Calculated properties

compound & space group & system & theory & computed E$_{gap}$ [eV] & experiment \\
\hline
(010) ordered W$_{0.5}$Mo$_{0.5}$Si$_2$ surface & #65 & 15.8 Å thin film & WC & 0.0 & - \\
(100) Li$_3$SbO$_4$ surface & #139 & 8.3 Å thin film & LDA & 1.9 & - \\
Bi & - & (11-20) film, about 9 Å thick, with In for the outermost Bi & HSEsol & 0.0 & - \\
Mg$_2$Be$_4$P$_3$N & #8 & - & PBE & 0.6 & - \\
(100) Al$_2$B$_3$N$_5$ surface & #5 & 12.5 Å thin film & HSE06@PBE & 5.0 & - \\
ordered W$_{0.5}$Mo$_{0.5}$S$_2$ & #8 & - & PBE0@PBE & 2.0 & W0.5Mo0.5S2 (alloy, P63/mmc): band gap 1.4 eV (photoluminescence at ambient conditions) \\
B$_8$P$_3$N$_5$ & #8 & - & HSE06@PBE & 2.0 & - \\
lithium fluoride (LiF) & #225 & - & HSE06@PBE & 11.0 & band gap 14.0 eV (approximate value) \\
(110) BNbO$_4$ surface & #141 & 8.9 Å thin film & HSE06@PBE & 4.7 & - \\
Lu2Si4TaNbO16 & P-4m2 & - & PBE & 2.9 & - \\
niobium oxide (NbO) & #221 & (110) surface, 7.9 Å thin film & PBEsol & 0.0 & bulk NbO (Pm-3m): band gap 0 eV (a metal, no gap) \\
Cd2ZnSeTe2 & P3m1 & (11-20) surface, 8.8 Å film & HSE06@PBE & 2.2 & - \\